DFT results

We ran BLYP on SnO2 (space group Fd-3m) (uniaxial strain ε = -2.4% along [110]) and found that its theoretical energy gap is 1.36 eV. Measurements on unstrained SnO2 (tetragonal) find a band gap of 3.6 eV (bulk value). We ran HSE12s on As2SeO6 (space group Ccce) and found that its photon energy at which the absorption coefficient reaches 10 μm⁻¹ is 3.638 eV, its optical reflectance for 589 nm light is 21.35 %, its refractive index n (λ = 589 nm) is 2.718, its optical constant k at λ = 589 nm is 0.000, its refractive index n (λ = 193 nm) is 2.556 and its optical constant k at λ = 193 nm is 1.759. When TaMnIr2 (space group Pmmm) is calculated with r²SCAN (remark: not the ground state), the density of states within about 0.4 eV of the Fermi energy is 0.589 states/eV per atom, the electron spin polarization in an energy window around E_F is 0.46 % and the highest spin moment of any atom is 3.162 μB. When Zr3CrIn2C2 (space group P3m1) is calculated with r²SCAN, the ρ is 6.992 g/cm^3, the mean nearest-neighbor separation is 2.435 angstrom, the unit cell dimension a is 3.299 angstrom, the c is 14.59 angstrom and the ⟨d⟩ from the Cr site to its 3 NNs is 2.093 angstrom. When C4H12Si (space group Pnma) is calculated with r²SCAN+D3(BJ), the directionally averaged hole effective mass (harmonic mean) is 2.163 m_e. We ran SevenNet-l3i5 (machine-learned potential) on TaW2S4Se2 (space group P3m1) (remark: doubtful: it includes the strain energy of another functional's geometry) and found that its formation energy is -0.78 eV atom⁻¹. When PdIn (space group Pm-3m) (+1.2% biaxial strain in the (110) plane) is calculated with PBEsol, the density of states within about 0.2 eV of the Fermi energy is 0.352 states/eV per atom, the avg. Fermi velocity v_F is 9.928 10⁵ m/s, the ΔE vs. the undeformed cell is 1.965 meV/atom and the avg. in-plane stress (+ = tension) is 2.037 GPa. When ScTiCo2 (space group P4/mmm) is calculated with LDA, the magnetization M is 0.00 Bohr magnetons per atom. When TiNi3Ge2 (space group P63/mmc) is calculated with SCAN, the density of states within about 0.4 eV of the Fermi energy is 0.668 states/eV per atom. When Mg2Cu3Ge (space group P63/mmc) is calculated with r²SCAN, the density of states within about 0.4 eV of the Fermi energy is 0.219 states/eV per atom. When ScVTa2O8 (space group P2) (under biaxial strain of -1.5% in the (001) plane) is calculated with r²SCAN, the longest O–neighbour distance in the first coordination sphere is 2.119 angstrom and the strain perpendicular to the (001) plane is 1.343 %. We ran vdW-DF2 on HfSeHBr (space group R3m) and found that its directionally averaged hole effective mass (harmonic mean) is 0.802 m_e, its G_Hill is 17.67 GPa, its Hill-averaged Young's modulus is 45.49 GPa, its C11 is 123.2 GPa and its C12 is 40.85 GPa. When PbZnS2O8 (space group P-3) (lattice parameters set to BaZnS2O8 values) is calculated with PBEsol, the theoretical energy gap is 4.32 eV. We ran MACE-MPA-0 (machine-learned potential) on HfPd8 (space group I4/mmm) (remark: without LO-TO splitting) and found that its ω_max(Γ) is 185 cm⁻¹. We ran r²SCANh on Ag3GeF7 (space group R3m) and found that its theoretical minimum direct energy gap is 2.303 eV and its median photon energy hν for optical transitions is 11.21 eV. When SrNbNO2 (space group Ima2) is calculated with PBEsol, the average volume per atom is 13.2 A^3/atom. We ran v2-sregTM on MnB4 (space group Pnnm) (uniaxially strained by +1.5% along [001], zero transverse strain) and found that its density of states within about 0.2 eV of the Fermi energy is 0.127 states/eV per atom, its electron spin polarization in an energy window around E_F is -28.24 % and its highest spin moment of any atom is 0.625 μB. When Ga2Te5 (space group I4/m) (uniaxial strain ε = +2% along [100]) is calculated with LDA (remark: doubtful), the directionally averaged hole effective mass (harmonic mean) is 0.471 m_e. When In6WO12 (space group R-3) (+1.5% biaxial strain in the (11-20) plane) is calculated with HSE06, the theoretical energy gap is 3.51 eV. When Ga3Al5As8 (space group Cm) (uniaxial strain ε = +1.5% along [001]) is calculated with HSE06@PBE, the theoretical energy gap is 1.71 eV. When SnSi4O9 (space group C2) (at 6 GPa) is calculated with HSE06, the theoretical minimum direct energy gap is 4.456 eV and the directionally averaged hole effective mass (harmonic mean) is 2.411 m_e. We ran HSE06@PBE on a sheet of Sb4S3Se3 (+1% biaxial strain in its plane) and found that its theoretical minimum direct energy gap is 1.884 eV. We ran HSE06@PBE on hexagonal K3Bi (space group P63/mmc) (external pressure of 1 GPa) and found that its theoretical minimum direct energy gap is 0.747 eV. When cubic BaSi2 (under biaxial strain of +1.5% in the (001) plane) is calculated with SevenNet-0 (machine-learned potential) (remark: without LO-TO splitting), the ω_max(Γ) is 268 cm⁻¹. When BaSi2 (orthorhombic, Pnma) is measured, the highest zone-centre phonon is 486 cm⁻¹ (film, Raman microscopy).